Computed values

crystal, space group, case, theory, remark, result, measured
HgPb2Sn2Te5, "Imm2, No. 44", -, AM05, -, mean density of states in a window of roughly ±0.2 eV centred on EF 0.282 states/eV per atom, -
Na3AuTe2, "R-3c, No. 167", -, HSE06 hybrid DFT, -, electron effective mass m* 0.33 m_e, -
Al4CO4, Cmc21, -, r2SCAN+rVV10, -, average volume per atom 12.3 Å^3/atom, volume = 12.46 Å³/atom (diffraction)
Pd3Ag, "Pm-3m, No. 221", "(001) biaxial strain, ε = -0.75%", HSE06 hybrid DFT, doubtful, average electron speed at the Fermi level 3.927 10⁵ m/s, -
Zr3PdPt2Zn3In3, "Imm2, No. 44", -, r2SCAN meta-GGA, -, mean density of states in a window of roughly ±0.4 eV centred on EF 0.346 states/eV per atom; max. Γ phonon freq. (computed cell) 203.9 cm^-1; ΔH_mix relative to ZrPtZnIn (F-43m) and ZrPdZnIn (F-43m) -1.550 meV per atom, -
Pb2Cd2S3Te, "Pm, No. 6", "+4.5% strain along [010], no Poisson relaxation", SevenNet-0 (machine-learned potential), -, energy relative to the unstrained structure 6.392 meV per atom; axial stress under uniaxial loading (tensile positive) 1.385 GPa, -
AuCuIn2Te4, I-42m, -, DFT (PBEsol), -, E_f -0.19 eV per atom, -
c-boron nitride, -, uniaxial strain ∥ [001]: +1.2%, AM05, -, lowest q = 0 optical phonon frequency ν_opt (minus sign if imaginary) 1037 cm^-1, -